First-principles data

* LaAuInGe2 (space group I-4m2): PBEsol+SOC density of states within about 0.2 eV of the Fermi energy 0.360 states/eV per atom
* yttrium silver selenide (YAgSe2) (space group No. 156): DFT (r2SCAN) electron band mass 0.86 mₑ
* SnGeSTe (space group R3m), +2.4% biaxial strain in the (0001) plane: DFT-PBEsol strain energy per atom 7.617 meV atom⁻¹, mean in-plane stress σ_∥ (positive = tensile) 2.050 GPa
* intermetallic TiTaNbAl9 (space group No. 42): GAM theoretical bandgap 0.00 eV
* magnesium cadmium oxide (Mg6CdO7) (space group No. 166): DFT-PBEsol electron band mass 0.54 mₑ
* Mg3Ir2RhAl3 (space group P-62m): DFT (r2SCAN) V/N 15.4 Å³/atom
* intermetallic Ti2HfBi (space group No. 123), on the lattice of Ti2TaBi: MS-B86bl density of states within about 0.2 eV of the Fermi energy 1.075 states/eV per atom, mean Fermi velocity ⟨v_F⟩ 2.472 10⁵ m/s
* tungsten vanadium boride (W2VB4) (space group No. 71): DFT (r2SCAN) ΔH_f -0.52 eV per atom
* Al4N3P (space group No. 156): DFT-PBEsol density of states within about 0.2 eV of the Fermi energy 0.075 states/eV per atom, Hill shear modulus 74.30 GPa, polycrystalline Young's modulus (Hill) 191.5 GPa, C11 255.6 GPa, C12 93.57 GPa, C13 95.56 GPa
* intermetallic CoNi2AgAl4 (space group No. 123): SCAN ΔH_f -0.52 eV per atom
* intermetallic Ti3GaAl2 (space group No. 65): HSE12s lowest zone-center optical phonon frequency (negative if imaginary) 178.2 1/cm
* Fe3Si (space group Fm-3m), -2.4% uniaxial strain along [001]: LDA (VWN) density of states within about 0.2 eV of the Fermi energy 0.942 states/eV per atom, mean Fermi velocity ⟨v_F⟩ 2.155 10⁵ m/s, electron spin polarization in an energy window around E_F 5.36 %, largest single-site spin moment (m_max) 2.482 μB [experimental value: unstrained Fe3Si (Fm-3m): ordered moment 1.2 μB (for Fe)]